r2SCAN meta-GGA gives hexagonal PuCl3 in P63/m an average volume per atom of 25.3 Å³ per atom. In experiments on it, the volume is 24.99 Å³/atom (diffraction). r²SCAN+D3(BJ)-ATM gives a neutral Ag-site vacancy (site 5 of 7) in orthorhombic PtPdAg14 in Amm2 (32-atom cell, from the pure elements) (remark: doubtful: it includes the strain energy of another functional's geometry) an energy of formation of 1.28 eV. DFT (PBEsol) gives a neutral Nb-on-V antisite (next to 1 V) in Nb3V4Sn2 in P-3m1 (36-atom cell, from the pure elements) an energy of formation of 0.25 eV. HSEsol gives FeBiO4 in I41md a largest atomic spin magnetic moment of 4.190 μB.